Crystal	Symmetry	Theory	Remark	Computed electronic band gap [eV]	experiment
AgSrSb	P4/nmm, No. 129	HSE06	-	0.22	-
H2Si2O3	P321, No. 150	DD-r2SCANH	-	10.88	-
P-AuBr	-	r2SCAN+rVV10	-	1.80	-
alpha-Dy2S3	-	HSE06	4f levels left out	1.34	band gap 1.77 eV (orthorhombic)
Ta2Si	I4/mcm, No. 140	r2SCAN+rVV10	-	0.00	band gap 0 eV (metallic, no gap)
AlTlSe2	I-4m2, No. 119	HSE06+D3	-	1.76	-
NdIrGe2	Immm	r2SCAN	4f levels left out	0.00	-
Cu3PS4	I-42m, No. 121	HSE06	-	1.58	-
InOF	Fddd, No. 70	r2SCAN	-	2.50	-
TlF	Pbcm	HSE06	-	3.71	-
IrB	Cmcm	r2SCAN	-	0.00	-
LaTeI	P2_1/c, No. 14	HSE06	-	2.35	-
Sc2CuTlSe4	R3m, No. 160	r2SCAN	-	0.84	-
CsLiY2O4	R3m	r2SCAN	-	3.40	-
Os5Mn2Re	Amm2, No. 38	r2SCAN	-	0.00	-
MgBaF4	Cmc2_1, No. 36	r2SCAN	-	8.00	optical gap 9.5 eV (absorption onset from transmission and excitation spectra)
PtRb2	Fm-3m, No. 225	rev-vdW-DF2	-	1.50	-
delta-SnCsI3	-	HSE06	-	2.68	-
TiRb2F6	P-3m1, No. 164	HSE06	-	7.21	-
scheelite WSrO4	-	HSE06	-	6.05	-
AuPdBa2	Amm2, No. 38	r2SCAN	-	0.00	-